Simulation summary

MACE-MPA-0 (machine-learned potential) gives monoclinic ordered Hf0.5Ti0.5O2 (#13) (uniaxial strain ∥ [001]: -0.5%) a strain energy of 0.205 meV/atom and a uniaxial stress (tension positive) of -1.173 GPa.

In the lab, WN (P-6m2) shows a volume of 10.23 Å³/atom (diffraction). PBEsol predicts that monoclinic WN (tungsten mononitride) (#12) has a volume per atom of 10.7 Å³ per atom.